First-principles data

Task: estimate the r2SCAN+U+rVV10 result for Ba8CaCdSc2Ru2Mo2O24 [Pmm2].
Answer: volume 13.9 Å³ per atom

Task: estimate the r²SCAN result for Sr3Ca2O5 [P21/m].
Answer: volume 15.8 Å³ per atom

Task: estimate the r²SCAN result for AlZnAu$_{4}$Sc$_{2}$ [No. 164].
Answer: volume 18.2 Å³ per atom

Task: estimate the r2SCAN+rVV10 result for Cu$_{2}$YLaTe$_{5}$ [No. 10] (spin polarization neglected).
Answer: volume 26.4 Å³ per atom

Task: estimate the r²SCAN result for Mo3O5 [Pnma] (no spin).
Answer: volume 12.4 Å³ per atom

Q: What does r²SCAN give for MoK$_{4}$O$_{4}$ [No. 114]?
A: The volume is 18.1 Å³ per atom.

Q: What does r²SCAN give for GaPtSi$_{2}$ [No. 139]?
A: The volume is 17.3 Å³ per atom.

Q: What does r²SCAN give for Ga$_{3}$Cu$_{2}$ [No. 123]?
A: The volume is 14.4 Å³ per atom.

Task: estimate the r2SCAN+rVV10 result for Cr2Se3 [R-3c].
Answer: volume 19.8 Å³ per atom
In experiments on Cr2Se3 (R-3), the volume is 19.49 Å³/atom (diffraction).

Q: What does PBEsol give for Tc$_{4}$TaZr$_{3}$C$_{4}$ [No. 28]?
A: The volume is 12.9 Å³ per atom.

Task: estimate the r²SCAN result for In$_{4}$FeSi$_{5}$ [No. 156].
Answer: volume 20.8 Å³ per atom

Task: estimate the r²SCAN result for Ir$_{3}$NiCoLa [No. 187].
Answer: volume 16.4 Å³ per atom